Computed values

cesium titanium tin chloride (Cs4TiSnCl12) (space group P4/mmm) (at 2 GPa) was studied in revPBE, where its calculated smallest direct gap equals 2.364 eV.
Within GW (G₀W₀@PBE), calcite-type CO3Zn is found to have a calculated smallest direct gap of 7.213 eV.
In the lab, unstrained ZnTe (zinc blende, F-43m) shows a band gap of 2.25 eV. zinc telluride (ZnTe) (-0.8% uniaxial strain along [001]) was studied in PBE0, where its calculated smallest direct gap equals 2.478 eV.
Within PBE+D3(BJ), HfSSe3Sn (space group P3m1) (+1% biaxial strain in the (0001) plane) is found to have a calculated smallest direct gap of 1.242 eV.
Measurements on unstrained KF (rocksalt, Fm-3m) find a band gap of 10.7 eV. Within PBE, potassium fluoride (KF) (space group Fm-3m) (+1.2% biaxial strain in the (111) plane) is found to have a calculated smallest direct gap of 5.862 eV.
Within PBEsol, rocksalt GeTe (remark: doubtful: the gap is so narrow that the bands may be crossed or inverted) is found to have a calculated smallest direct gap of 0.102 eV.
Within PBE0@PBE, MoS3SeW (space group P3m1) (-1% biaxial strain in the (0001) plane) is found to have a calculated smallest direct gap of 2.880 eV.
Within LDA, GeO4Ti (space group Cmmm) is found to have a calculated smallest direct gap of 1.181 eV.
Within HSE06, Li2SbNbO6 (space group R-3) is found to have a calculated smallest direct gap of 4.895 eV.
Within LAK, cubic perovskite O3PbZr is found to have a calculated smallest direct gap of 3.039 eV.
indium tungsten oxide (In6WO12) (space group R-3) (+1% uniaxial strain along [1-100]) was studied in rev-vdW-DF2, where its calculated smallest direct gap equals 2.118 eV.
hafnium zirconium titanium sulfide (HfZr2TiS8) (space group P-4m2) was studied in HSE06, where its calculated smallest direct gap equals 1.210 eV.
In experiments on unstrained GeS (Pnma), the smallest direct gap is 1.7 eV (single crystal, 20 K, photoreflectance). Within PBE, GeS (space group Cmcm) (on the lattice of SnS) is found to have a calculated smallest direct gap of 1.258 eV.
Experiment gives unstrained BaS (NaCl type, Fm-3m) a smallest direct gap of 3.94 eV (single crystal, 2 K, direct gap at X point). rocksalt BaS (+0.5% biaxial strain in the (001) plane) was studied in WC, where its calculated smallest direct gap equals 2.314 eV.
Within PW91, TiGe (space group F-43m) is found to have a calculated smallest direct gap of 0.290 eV.
gallium aluminum phosphide (Ga2AlP3) (space group I-4m2) (+0.5% uniaxial strain along [100]) was studied in PBEsol, where its calculated smallest direct gap equals 1.634 eV.
In experiments on GaAl2N3 (alloy, P63mc), the band gap is 4.87 eV (film, optical transmittance and reflectance). Within HSE06, gallium aluminum nitride (GaAl2N3) (space group P63mc) (+3.6% shear strain between [1-100] and [0001]) is found to have a calculated smallest direct gap of 4.282 eV.
Measurements on As2Mg3 (cubic, Ia-3) find a band gap of 2.6 eV. β-As2Mg3 (space group P-3m1) was studied in HSE06@PBE, where its calculated smallest direct gap equals 1.655 eV.
Within LDA, Br4GeSn (space group P4/nmm) is found to have a calculated smallest direct gap of 1.264 eV.
Measurements on AlN (F-43m) find a smallest direct gap of 5.93 eV (film, spectroscopic ellipsometry). Within RPBE, rocksalt AlN (-4.5% biaxial strain in the (110) plane, other dimensions held) is found to have a calculated smallest direct gap of 6.571 eV.
RbGeBr2I (space group P4/mmm) (at 2 GPa) was studied in HSE06, where its calculated smallest direct gap equals 0.338 eV.
Ta3NbO10 (space group Pm) (at 10 GPa) was studied in HSE06@PBE, where its calculated smallest direct gap equals 4.560 eV.
In the lab, Al0.5Ga1.5O3 (alloy, monoclinic beta, C2/m) shows a band gap of 5.15 eV (film, XPS energy loss onset). aluminum gallium oxide (AlGa3O6) (space group R3) (-1.6% biaxial strain in the (10-10) plane) was studied in mBJ, where its calculated smallest direct gap equals 5.702 eV.
hafnium tin oxide (Hf3SnO8) (space group Amm2) was studied in HSE06@PBE, where its calculated smallest direct gap equals 4.745 eV.
As measured, BN (hexagonal (h-BN), P63/mmc) has a smallest direct gap of 6.4 eV (film, 300 K, photocurrent spectroscopy). h-BN (space group P63/mmc) (+3% biaxial strain in the (0001) plane) was studied in GFN1-xTB (tight binding), where its calculated smallest direct gap equals 3.075 eV.
Within SCAN, gallium scandium oxide (GaScO3) (space group R3c) is found to have a calculated smallest direct gap of 4.154 eV.
Within HSE06, scandium gallium aluminum oxide (ScGa2AlO6) (space group R3) (on the lattice of ScIn2AlO6) is found to have a calculated smallest direct gap of 3.824 eV.
Within PBE0@PBE, BrClK2 (space group R-3m) is found to have a calculated smallest direct gap of 6.616 eV.
Experimentally, unstrained PbSe (rocksalt, Fm-3m) has a smallest direct gap of 0.29 eV (300 K). rocksalt PbSe (space group Fm-3m) (+1% biaxial strain in the (111) plane, other dimensions held) was studied in PW91, where its calculated smallest direct gap equals 0.324 eV.
cubic perovskite CsF3Mg (+1.5% uniaxial strain along [111]) was studied in HSEsol, where its calculated smallest direct gap equals 8.855 eV.
BaSnZr2O6 (space group P4/mmm) was studied in WC, where its calculated smallest direct gap equals 3.078 eV.
Within PW91, hafnium zirconium oxide (Hf3ZrO8) (space group I-42m) (-3% uniaxial strain along [001], other dimensions held) is found to have a calculated smallest direct gap of 4.201 eV.